| crystal | symmetry | system | method | result | experiment |
|---|---|---|---|---|---|
| AuAlO₂ | R-3m | - | revPBE | computed bandgap 0.60 eV | - |
| BiFe₂AlO₆ | R3 | - | revPBE | magnetization M 0.00 μB per atom | - |
| trigonal Te | - | - | PBE+D3(BJ) | unit cell dimension a 4.308 Å; c-axis length 5.979 Å; crystal density 6.616 g/cc; average nearest-neighbour interatomic distance 2.917 Å; shortest Te nearest-neighbour distance 2.917 Å; maximum first-shell bond length around tellurium 2.917 Å | a = 4.45, c = 5.93 Å (298 K), density = 6.24 g/cm³ (hexagonal-rhombohedral, metallic) |
| Ti₂WPtSi₄ | Pm | pressure: 4 GPa | DFT-r2SCAN | density of states within about 0.2 eV of the Fermi energy 0.365 states/eV per atom | - |
| SnSb₂Te₄ | - | freestanding sheet | DFT (LDA) | average electron effective mass 0.09 m₀ | - |
| C14 TaMn₂ | - | - | MACE-MPA-0 (machine-learned potential) | volume per atom 13.0 A^3/atom | volume = 13.26 Å³/atom (diffraction) |
| ordered Ta₀.₅Nb₀.₅Si | R-3m | pressure: 10 GPa | PET-MAD-S 1.6 (machine-learned potential) | volume per atom 15.8 A^3/atom | - |
| NbSe₂ | - | freestanding sheet, cell parameters taken from NbS₂ | DFT-PBEsol | average nearest-neighbour interatomic distance 2.564 Å; out-of-plane distance between the outermost atoms 3.430 Å; ⟨d⟩ from the Se site to its 3 NNs 2.564 Å | - |
| ZrPCl | P3m1 | (0001) biaxial strain, ε = +2.4% | PBE+D3(BJ) | εzz (z normal to the (0001) plane) -1.104 % | - |
| AlB₅P₆ | Amm2 | pressure: 4 GPa | PBE+D3(BJ) | maximum first-shell bond length around boron 1.929 Å; ΔV/V -9.652 % | - |
| LuYO3 | P3m1 | on the lattice of LaYO3 | DFT-PBE | average nearest-neighbour interatomic distance 2.322 Å; ⟨d⟩ from the Lu site to its 7 NNs 2.470 Å | - |
| CrWMoO₉ | P2/m | - | DFT-PBEsol | volume per atom 14.1 A^3/atom | - |